Task: estimate the hybrid DFT (HSE06) result for FeInI<sub>3</sub> (space group #12).
Answer: theoretical band gap 1.2 eV

Task: estimate the PET-OMat-S (machine-learned potential) result for WHfN (space group #129).
Answer: shear modulus (Hill average) 132.5 GPa, Young's modulus (Hill average) 339.7 GPa, elastic constant C11 408.4 GPa, elastic constant C12 178.1 GPa, elastic constant C13 175.3 GPa and elastic constant C33 460.7 GPa

Task: estimate the SCAN result for Ni<sub>2</sub>PdPtMn<sub>2</sub> (space group #123).
Answer: theoretical band gap 0.0 eV

Q: What does HSE06+D3(BJ) give for MoNbS<sub>4</sub> (space group #160) (+1.5% [11-20]/[1-100] shear strain)?
A: The theoretical band gap is 0.0 eV.

Q: What does DFT (LDA) give for Al<sub>4</sub>Cu<sub>2</sub>Rh (space group #65)?
A: The density of states within about 0.2 eV of the Fermi level is 0.243 states/eV per atom.

Task: estimate the DFT (LDA) result for SnZrSr<sub>2</sub>O<sub>6</sub> (space group #14) (remark: doubtful: it includes the strain energy of another functional's geometry).
Answer: formation energy -3.3 eV per atom

Task: estimate the r²SCAN-L result for ZnSn<sub>3</sub>Mg<sub>2</sub>O<sub>6</sub> (space group #6).
Answer: onset of strong absorption (10 per μm) 2.049 eV, reflectance at 589 nm 27.24 %, refractive index at 589 nm 3.050, extinction coefficient at 589 nm 0.604, refractive index at 193 nm 1.587 and extinction coefficient at 193 nm 1.310

Q: What does vdW-DF-cx give for fluorite-type iron disilicide (+0.5% (111) biaxial strain)?
A: The volume is 13 Å³ per atom.
In the lab, unstrained FeSi2 (P4/mmm) shows a volume of 12.47 Å³/atom (diffraction).

Task: estimate the PET-OMAD-S (machine-learned potential) result for GaY<sub>2</sub>Sc<sub>2</sub>As<sub>5</sub> (space group #166).
Answer: elastic constant C11 116.2 GPa, elastic constant C12 66.95 GPa, elastic constant C13 56.90 GPa, elastic constant C33 123.9 GPa and elastic constant C44 0.75 GPa

Task: estimate the SevenNet-l3i5 (machine-learned potential) result for V<sub>2</sub>Mo<sub>3</sub> (space group #123).
Answer: shear modulus (Hill average) 44.53 GPa, Young's modulus (Hill average) 126.1 GPa, elastic constant C11 331.0 GPa, elastic constant C12 205.9 GPa, elastic constant C13 214.7 GPa and elastic constant C33 333.1 GPa

Task: estimate the DFT (LDA) result for MoSrS<sub>3</sub> (space group #221).
Answer: density of states within about 0.2 eV of the Fermi level 0.494 states/eV per atom

Q: What does OFR2 give for ZrYBa<sub>2</sub>O<sub>6</sub> (space group #12) (+2.25% (010) biaxial strain)?
A: The density of states within about 0.2 eV of the Fermi level is 0.986 states/eV per atom.

Q: What does DFT-PBEsol give for ZnMgO<sub>2</sub> (space group #8) (+0.8% (001) biaxial strain)?
A: The volume is 12 Å³ per atom.

Task: estimate the mBJ result for GaAlSe<sub>2</sub> (space group #8) (remark: doubtful).
Answer: mean electron effective mass 0.52 electron masses

Q: What does PET-OMat-S (machine-learned potential) give for NiPd3Au2Sn8 (space group Pm)?
A: The volume is 22 Å³ per atom.

Task: estimate the DFT (r2SCAN) result for Fe<sub>6</sub>MnGe<sub>6</sub> (space group #191).
Answer: volume 14 Å³ per atom

Q: What does DFT (r2SCAN) give for titanium carbide (TiC) (space group #187) (remark: doubtful: the cell is unstable against strain in DFT)?
A: The elastic constant C11 is 382.0 GPa, the elastic constant C12 is 90.79 GPa, the elastic constant C13 is 161.7 GPa, the elastic constant C33 is 456.2 GPa and the elastic constant C44 is -86.37 GPa.

Task: estimate the DFT (r2SCAN) result for Ti<sub>3</sub>Sr<sub>4</sub>O<sub>10</sub> (space group #139).
Answer: mean electron effective mass 0.66 electron masses

Q: What does DFT-PBEsol give for AuIrBa<sub>2</sub> (space group #160)?
A: The mean Fermi velocity is 2.364 10⁵ m/s.

Q: What does HSE06+D3 give for HfTi2SnS8 (space group P3m1)?
A: The lattice constant a is 3.521 Å, the lattice constant c is 24.09 Å, the density is 4.170 g/cm³, the mean distance to the nearest neighbour is 2.478 Å, the shortest distance from Hf to its first shell of neighbours is 2.511 Å and the longest distance from Hf to its first shell of neighbours is 2.512 Å.

Task: estimate the HISS result for PdFe<sub>5</sub>Cu<sub>2</sub> (space group #44).
Answer: density of states within about 0.2 eV of the Fermi level 0.268 states/eV per atom, spin polarisation near the Fermi level -21.84 % and largest spin moment on one atom 3.325 μB

Q: What does DFT (LDA) give for GaAu<sub>3</sub>Mn (space group #11) (magnetic ordering: ferromagnetic)?
A: The density of states within about 0.2 eV of the Fermi level is 0.315 states/eV per atom, the spin polarisation near the Fermi level is -5.86 % and the largest spin moment on one atom is 3.754 μB.

Q: What does rev-vdW-DF2 give for 1T-zirconium ditelluride (space group #164) ([1-100] axis strained uniaxially by -1.6%)?
A: The volume is 30 Å³ per atom.

Task: estimate the PET-OMat-S (machine-learned potential) result for TlBiAg<sub>2</sub>Se<sub>4</sub> (space group #12).
Answer: lowest optical phonon at the zone centre (negative if imaginary) 17.20 cm⁻¹

Task: estimate the DFT-PBEsol result for Al<sub>3</sub>Ga<sub>4</sub>As<sub>7</sub> (space group #1).
Answer: hole mass (harmonic mean over directions) 0.144 m_e and energy relative to the C2 order with 62% unlike pairs -0.232 meV/atom

Q: What does PET-MAD-S 1.6 (machine-learned potential) give for InAg<sub>6</sub>Mg<sub>5</sub> (space group #71)?
A: The formation energy is -0.2 eV per atom.

Q: What does DFT-PBEsol give for ZrVCu2Ga4 (space group P4mm) (+3% uniaxial strain along [100])?
A: The density of states within about 0.2 eV of the Fermi level is 0.541 states/eV per atom, the energy relative to the unstrained cell is 6.210 meV/atom and the uniaxial stress, positive in tension is 4.494 GPa.

Q: What does PET-OMat-S (machine-learned potential) give for c-Zr3N4 (space group I-43d)?
A: The formation energy is -1.6 eV per atom.

Q: What does DFT-PBEsol give for TaV<sub>8</sub> (space group #139)?
A: The density of states within about 0.2 eV of the Fermi level is 1.588 states/eV per atom.

Q: What does DFT (r2SCAN) give for NiZr<sub>2</sub>Si<sub>2</sub> (space group #71)?
A: The formation energy is -0.9 eV per atom.

Task: estimate the DFT (r2SCAN) result for Ga<sub>3</sub>InN<sub>3</sub>Sb (space group #8) (+1.2% (001) biaxial strain).
Answer: lattice constant a 15.27 Å, lattice constant b 3.450 Å, lattice constant c 6.275 Å, density 5.361 g/cm³, mean distance to the nearest neighbour 2.025 Å and shortest distance from In to its first shell of neighbours 2.162 Å

Task: estimate the DFT (LDA) result for Si2GeSn (space group Pmm2) (+4.5% biaxial strain in the (001) plane).
Answer: energy relative to the unstrained cell 33.06 meV/atom and mean in-plane stress, positive in tension 4.702 GPa